{"formula": "Al2NP", "sg": "#160", "xc": "PET-OMAD-S (machine-learned potential)", "frequency of the lowest Γ-point optical mode (negative values denote imaginary frequencies) [cm^-1]": 163.3}
{"formula": "Cr2Gd2P5V2", "sg": "#72", "xc": "PBE+U", "max. atomic spin moment ms [Bohr magnetons]": 6.910}
{"formula": "CsCl (cesium chloride)", "sg": "#221", "case": "(110) biaxial strain, ε∥ = -4.5%, ε⊥ = 0", "xc": "MS2", "strain energy [meV per atom]": 25.40, "mean in-plane stress (negative in compression) [GPa]": -2.661}
{"formula": "TaS2 (tantalum(IV) sulfide)", "case": "ultrathin sheet", "xc": "PBEsol", "cell parameter a [Å]": 3.298, "average nearest-neighbor distance [Å]": 2.462, "z_max − z_min of the atomic positions [Å]": 3.120, "smallest first-neighbour distance of sulfur [Å]": 2.462, "longest S bond length in the first coordination shell [Å]": 2.462}
{"formula": "WO3 (tungstic oxide)", "sg": "#63", "case": "under uniaxial strain of -3% in the [100] direction, other dimensions fixed", "xc": "MACE-MPA-0 (machine-learned potential)", "remark": "without LO-TO splitting", "maximum zone-center phonon frequency (no LO-TO splitting) [cm^-1]": 877}
{"formula": "CaF4Mg", "sg": "#36", "xc": "PBE", "cell parameter a [Å]": 3.856, "cell parameter along the b axis [Å]": 14.78, "lattice parameter c [Å]": 5.444, "density [g/cm³]": 3.004, "average nearest-neighbor distance [Å]": 2.043, "smallest first-neighbour distance of magnesium [Å]": 1.944}
{"formula": "S4SnV", "sg": "#10", "case": "(100) biaxial strain, ε∥ = +3%, ε⊥ = 0", "xc": "PBE+D3(BJ)", "magnetic moment per atom [Bohr magnetons per atom]": 0.13}
{"formula": "ordered Mg0.75Zn0.25O", "sg": "#12", "case": "-3.6% equibiaxial strain in (001)", "xc": "GW (G0W0 from PBE)", "computed energy band gap [eV]": 5.90}
{"formula": "ZnSiSb2", "sg": "R3m", "xc": "PBE", "formation energy per atom [eV/atom]": 0.09}
{"formula": "AlSe3Y", "sg": "#167", "xc": "PBEsol", "remark": "without LO-TO splitting", "maximum zone-center phonon frequency (no LO-TO splitting) [cm^-1]": 319}
{"formula": "Cd2MgS3", "sg": "#31", "xc": "LDA", "directionally averaged hole effective mass (harmonic mean) [m_0]": 0.580}
{"formula": "Mo3Te3Tl", "sg": "#176", "xc": "SevenNet-l3i5 (machine-learned potential)", "cell volume per atom [A^3/atom]": 27.2, "measured": "volume 25.20 Å³/atom (diffraction)"}